Calculated properties

When BeCaO2 (space group #122) is calculated with PBEsol, the cell volume per atom is 10.1 Å³/atom.

When Ga2In5As2Sb5 (space group #160) is calculated with r2SCAN, the cell volume per atom is 31.5 Å³/atom.

We ran r2SCAN on Lu3Si (space group #221) and found that its cell volume per atom is 22.7 Å³/atom.

We ran vdW-DF-cx on Ta7Ru (space group #139) and found that its cell volume per atom is 17.1 Å³/atom.

When GeSi2 (space group P-3m1) (+2.4% biaxial strain in the (0001) plane) is calculated with PBEsol, the cell volume per atom is 21.8 Å³/atom.

When SrCaO2 (space group #166) (+1% biaxial strain parallel to (0001)) is calculated with PET-OMat-S+D3(BJ) (machine-learned potential), the cell volume per atom is 15.6 Å³/atom.

When Cu2ZnTiS4 (space group I-4) is calculated with r2SCAN, the cell volume per atom is 18.8 Å³/atom.

When Ti6CoPt (space group #139) is calculated with PBEsol, the cell volume per atom is 15.2 Å³/atom.

We ran r2SCAN on wurtzite-stannite Cu2ZnSiSe4 (P = 0.5 GPa) and found that its cell volume per atom is 21.0 Å³/atom.

When MnPb4 (space group #69) (-1% biaxial strain parallel to (001)) is calculated with PBEsol (remark: not the ground state), the cell volume per atom is 27.5 Å³/atom.

When Ca2B2SiO7 (space group P-421m) (+1% uniaxial strain along [100]) is calculated with r2SCAN, the cell volume per atom is 10.2 Å³/atom. Experimentally, unstrained Ca2B2SiO7 (P-421m) has a volume of 10.19 Å³/atom (diffraction).

When Ti2Si5C7 (space group #160) (-1.5% biaxial strain parallel to (0001)) is calculated with r2SCAN, the cell volume per atom is 10.8 Å³/atom.

We ran PBEsol on In3Ga2P2Bi3 (space group #160) and found that its cell volume per atom is 30.2 Å³/atom.

We ran PBEsol on Co2Ni3PtSi6 (space group Pm) and found that its cell volume per atom is 11.7 Å³/atom.

When GeTiS2Te2 (space group #164) is calculated with BEEF-vdW, the cell volume per atom is 24.8 Å³/atom.

When Li2Cu2CrTe4 (space group #12) is calculated with r2SCAN, the cell volume per atom is 22.8 Å³/atom.

We ran r2SCAN on Y4Au3Sb (space group #139) and found that its cell volume per atom is 24.1 Å³/atom.

When ScHfCoZn (space group #99) is calculated with MACE-MPA-0 (machine-learned potential), the cell volume per atom is 16.9 Å³/atom.

When Cr3B4 (space group #71) is calculated with PBEsol, the cell volume per atom is 7.8 Å³/atom. In experiments on it, the volume is 8.20 Å³/atom (diffraction).

When LaBi2O4I (space group #123) is calculated with r2SCAN, the cell volume per atom is 19.7 Å³/atom. In the lab, LaBi2O4I (P4/mmm) shows a volume of 19.32 Å³/atom (diffraction).

We ran r2SCAN on Ni2AgCu2 (space group #107) and found that its cell volume per atom is 12.3 Å³/atom.

We ran PBEsol on AuTaBr6 (space group #148) (P = 8 GPa) and found that its cell volume per atom is 23.1 Å³/atom.

When rhombohedral Bi2Se3 (space group R-3m) is calculated with GFN1-xTB (tight binding), the cell volume per atom is 25.7 Å³/atom. Experiment gives it a volume of 28.38 Å³/atom (diffraction).

When Sn2ZrS4Te2 (space group #164) (P = 8 GPa) is calculated with r2SCAN+rVV10, the cell volume per atom is 22.2 Å³/atom.

We ran HSE06 on MgCd2Zn3S6 (space group P3m1) (+2% biaxial strain in the (11-20) plane) and found that its cell volume per atom is 22.7 Å³/atom.

We ran r2SCAN on Cu2MnHfS4 (space group #42) and found that its cell volume per atom is 20.2 Å³/atom.

We ran non-SCC DFTB (tight binding) on SiO2 (space group #182) (ε_[1-100] = -3%, uniaxial) and found that its cell volume per atom is 14.3 Å³/atom. In experiments on unstrained SiO2 (P3221), the volume is 13.03 Å³/atom (diffraction).

When Ge2H6O2Se (space group #63) is calculated with r2SCAN+D3(BJ)-ATM, the cell volume per atom is 13.8 Å³/atom.

We ran MACE-MPA-0 (machine-learned potential) on K4CdCl6 (space group #167) (+1.5% biaxial strain parallel to (0001)) and found that its cell volume per atom is 31.1 Å³/atom. Experimentally, unstrained K4CdCl6 (R-3c) has a volume of 28.19 Å³/atom (diffraction).

When Cu2SnTe3 (space group Imm2) is calculated with r2SCAN, the cell volume per atom is 28.7 Å³/atom.

When Ag2Zn5Al (space group #139) (relaxed from I4/mmm) is calculated with PBEsol, the cell volume per atom is 14.9 Å³/atom.

When cubic V3Si is calculated with r2SCAN, the cell volume per atom is 12.8 Å³/atom. Experiment gives V3Si (Pm-3n) a volume of 13.30 Å³/atom (diffraction).